First-principles data

formula	space group	system	functional	remark	result	observed
Zr$_{2}$Hf$_{3}$CN$_{4}$	R3m	-	MACE-MPA-0 (machine-learned potential)	-	mean atomic volume 12.0 Å³ per atom	-
Ga2TeSe	-	sheet	DFT (PBEsol)	-	average two-dimensional elastic modulus E$_{2D}$ 64.58 N/m	-
boric oxide-I	-	-	DFT (PBEsol)	without LO-TO splitting	highest optical phonon frequency at Γ 1452 cm-1	-
nickel dichloride	P$\bar{3}$m1	-	rev-vdW-DF2	-	mean atomic volume 19.4 Å³ per atom	NiCl2 (R-3m): volume 20.31 Å³/atom (diffraction)